crystal & symmetry & system & theory & Debye temperature Θ_D from the average sound velocity [K] & experiment \\
\hline
Cr2Cu2Sr2TeS5 & Pm & lattice parameters set to Ba2Cu2Cr2TeS5 values & DFT-r2SCAN & 286.8 & - \\
Tl2MnGeTe4 & I-42m & - & DFT-HSE06 & 132.8 & - \\
RaSrSTe & R3m & on the lattice of BaSrSTe & DFT-r2SCAN & 209.2 & - \\
MnKAgTe2 & I-4m2 & - & SevenNet-l3i5 (machine-learned potential) & 113.7 & - \\
BaO6Br2 & C2/c & - & DFT-HSE06 & 227.5 & - \\
LiZr4In & Cmmm & - & DFT-PBEsol & 250.7 & - \\
LiCuSe & P63/mmc & - & vdW-DF3-opt2 & 224.4 & - \\
WAs4 & C2/c & - & DFT-PBEsol & 332.8 & - \\
ZnSrSi & P-6m2 & - & DFT-r2SCAN & 359.9 & - \\
MoTaN2 & P-6m2 & - & DFT-PBEsol & 614.1 & - \\
SnY4AsS2 & P2/m & lattice parameters set to Y4SnSbS2 values & DFT-r2SCAN & 329.4 & - \\
Ni5Zn & R32 & - & PET-OMat-S (machine-learned potential) & 416.2 & - \\
Y3Sb2Se & Immm & - & DFT-r2SCAN & 296.2 & - \\
Zn2MgSe3 & I-4m2 & - & DFT-PBEsol & 258.5 & - \\
HgAsSb & P4/nmm & - & DFT-r2SCAN & 150.8 & - \\
CdRbCl2Br & P4/mmm & - & BLYP & 187.7 & - \\
NiAs-type palladium monotelluride & - & - & BEEF-vdW & 171.6 & Debye temperature = 213 K (NiAs-type hexagonal, single crystal, calorimetric, low-temperature specific heat) \\
AgCu2Pd & P4/mmm & - & DFT-HSE06 & 264.9 & - \\
InLi7 & P-1 & - & DFT-PBEsol & 291.8 & - \\
BAl3P2As2 & Cmm2 & - & PET-MAD-S 1.6 (machine-learned potential) & 517.8 & - \\
CdBe4S3Te2 & Imm2 & - & DFT-r2SCAN & 377.8 & - \\
SrCaSiO4 (calcium strontium orthosilicate) & Cmcm & - & DFT-PBEsol & 660.7 & - \\
Al5InSbAs5 & Pmm2 & - & SevenNet-l3i5+D3(BJ) (machine-learned potential) & 285.7 & - \\
In3GaAl2P6 & C222 & - & SevenNet-l3i5 (machine-learned potential) & 362.1 & - \\